Computed values

Ag$_{4}$Co$_{3}$IrTe$_{8}$ (R-3m), -1% biaxial strain in the (0001) plane by DFT-r2SCAN → lattice constant a 7.650 Å, lattice constant c 23.97 Å, density 7.470 g/cm³, mean distance to the nearest neighbour 2.588 Å, shortest distance from Ag to its first shell of neighbours 2.667 Å, longest distance from Ag to its first shell of neighbours 2.681 Å
Ca$_{2}$MgAg$_{4}$Cd$_{3}$ (P-4m2) by DFT-PBEsol → formation energy -0.20 eV/atom
NiAs-type NbS (P6$_{3}$/mmc), -3% uniaxial strain along [1-100] by DFT-PBEsol → volume 15.0 Å³/atom [experimental value: unstrained NbS (P63/mmc): volume 15.42 Å³/atom (diffraction)]
ZnAg (Fd-3m) by DFT-PBEsol → calculated band gap 0.00 eV [experimental value: ZnAg (phase not stated): band gap 0 eV (metallic, no gap)]